[r2SCAN meta-GGA] BaSr2Zn3O6 (C2): modulus of rigidity (Hill average) = 33.15 GPa, Young's modulus (Voigt–Reuss–Hill average) = 89.25 GPa, E_mix (ref. BaZnO2 and SrZnO2, both P3121) = 1.477 meV atom⁻¹, VRH Poisson's ratio = 0.346, polycrystalline longitudinal sound velocity = 5.141 km s⁻¹, polycrystalline transverse sound velocity = 2.494 km s⁻¹
[DFT-LDA] Ag2In (Pnma), (010) surface, 8.4 Å film: work function φ = 4.48 eV
[r2SCAN meta-GGA] Cs2RbOCl (Cmcm), O-site F (F(O)), 1 of 6 replaced: unit cell dimension a = 4.341 Å, b = 14.83 Å, lattice constant c = 10.77 Å, mean dopant-site bond length (CN = 6) = 3.017 Å, relative change in volume per atom = 2.551 %
[HSE06 hybrid DFT] TaWMo2N4 (C2), neutral Mo vacancy defect (v(Mo)) (site 2 of 2), 24-atom host supercell: near-Fermi-level density of states (DOS, window half-width ≈ 0.4 eV) = 0.233 states/eV per atom
[DFT (PBEsol)] CePd2In (P63/mmc): near-Fermi-level density of states (DOS, window half-width ≈ 0.2 eV) = 2.032 states/eV per atom, spin polarization P close to the Fermi level = 54.30 %, highest spin magnetic moment among all atomic sites = 0.468 Bohr magnetons; vs measured: ordered moment = 0.11 μB (for Ce, In NMR and NQR in the antiferromagnetic state)
[r2SCAN meta-GGA] Co2PtNi2, (10-11) film, about 9 Å thick (on the ordered crystal's own axes): net spin moment = 1.14 μB/atom
[HSE06 hybrid DFT] Na2CdSiS4 (I-42m): calculated E_gap = 3.58 eV
[BEEF-vdW] NbCuSe2 (P63mc), (11-20) surface plane, 5.3 Å thick: work function φ = 4.91 eV
[DFT (PBEsol)] rock-salt GaN (Fm-3m), Sb substituting for Ga, 1 in 27: substitutional energy = 2.51 eV
[TM] GaAl3N3Sb, neutral Sb vacancy defect (v(Sb)) in a sheet, 32-atom host supercell (remark: doubtful): work function φ = 4.38 eV
[DFT (PBEsol)] CdHg5S2Se2Te2 (C2) (remark: doubtful: it relaxed to a cell whose proportions differ from the given one's by over 8%): volume = 29.4 A^3/atom
[HSE06 hybrid DFT] Al5InPAs5 (R3): E_mix (ref. In6PAs5 and Al6PAs5, both R3) = 6.163 meV atom⁻¹
[PET-OMat-S (machine-learned potential)] ScFeSi (P4/nmm): K0 = 108 GPa
[WC] YErNi6Si4 (P6/mmm) (remark: not the ground state): near-Fermi-level density of states (DOS, window half-width ≈ 0.4 eV) = 1.389 states/eV per atom, spin polarization P close to the Fermi level = -54.95 %, highest spin magnetic moment among all atomic sites = 2.527 Bohr magnetons
[r2SCAN meta-GGA] Ba2AgZn7 (P-4m2), Cd substituting for Zn (site 3 of 5), 1 in 28: substitutional energy = -0.08 eV
[HSE06 hybrid DFT] Zr3CoAl3Sn2 (P-62m), (10-10) surface plane, 6.0 Å thick (remark: doubtful): near-Fermi-level density of states (DOS, window half-width ≈ 0.2 eV) = 0.265 states/eV per atom
[r2SCAN meta-GGA] Sr4SbP2 (I-42d), In substituting for Sb, 1 in 4: unit cell dimension a = 9.608 Å, lattice constant c = 9.443 Å, mean dopant-site bond length (CN = 8) = 3.549 Å, relative change in volume per atom = 0.800 %
[CHGNet 0.3.0 (machine-learned potential)] Ba2UCuO6 (I4/m): volume = 15.4 A^3/atom
[rVV10] TaMoS2Se2 (Pmc21), neutral S vacancy defect (v(S)) (next to 1 Mo and 2 Ta), 24-atom host supercell: near-Fermi-level density of states (DOS, window half-width ≈ 0.4 eV) = 0.453 states/eV per atom
[DFT (PBEsol)] PtCu2Al (I-4m2), neutral antisite Cu on the Pt sublattice (Cu(Pt)), 32-atom supercell, referenced to the pure elements: formation enthalpy = 1.26 eV
[HSE06 hybrid DFT] SnGeSi (Imma), (010) surface, 4.2 Å film, hydrogen-capped: calculated E_gap = 1.20 eV
[HSE06 hybrid DFT] ZnW2Cu12 (C2/m): near-Fermi-level density of states (DOS, window half-width ≈ 0.4 eV) = 0.314 states/eV per atom
[r2SCAN meta-GGA] monoclinic europium(II) iodide, (010) surface plane, 8.1 Å thick: ionisation energy = 2.91 eV
[HSE06 hybrid DFT] MgCd4Zn3O8 (P3m1), neutral interstitial O (O(i)), 48-atom host supercell: calculated largest energy gap near the Fermi level = 1.273 eV, calculated gap between the highest occupied and lowest unoccupied levels = 1.273 eV
[MACE-MPA-0 (machine-learned potential)] Co8Sn (I4/mmm): c44 = 108.5 GPa, VRH Poisson's ratio = 0.286, polycrystalline longitudinal sound velocity = 5.540 km s⁻¹, polycrystalline transverse sound velocity = 3.035 km s⁻¹, θD from elastic constants = 440.8 K
[DFT (PBEsol)] La2Pd4AuAl3 (P-4m2), neutral Au-on-Al antisite (5-fold site), 40-atom cell, from the pure elements: formation enthalpy = 0.29 eV
[r2SCAN meta-GGA] Tl2WBr6 (I4/m): calculated E_gap = 0.00 eV
[MACE-MPA-0 (machine-learned potential)] MnAuCuAl (F-43m), (110) surface, 8.6 Å film: E_surf = 1.13 J m-2
[r2SCAN meta-GGA] ScRhAs (Pnma): unit cell dimension a = 6.549 Å, b = 3.992 Å, lattice constant c = 7.542 Å, mass per unit volume = 7.506 g/cm3, nearest-neighbor distance averaged over all atoms = 2.580 Å, shortest nearest-neighbor distance = 2.482 Å
[r2SCAN meta-GGA] CoNi2Se4 (C2/m), (010) surface plane, 3.6 Å thick: work function φ = 4.99 eV
[DFT (PBEsol)] Cs2N3Br (P4/mbm), neutral N vacancy defect (v(N)) (2-fold site), 24-atom host supercell: net spin magnetisation per cell = 1 Bohr magnetons, highest spin magnetic moment among all atomic sites = 0.159 Bohr magnetons
[HSE06 hybrid DFT] PtTeCl2 (P-1), two-dimensional structure, 2L: conduction band minimum below the vacuum level = 5.42 eV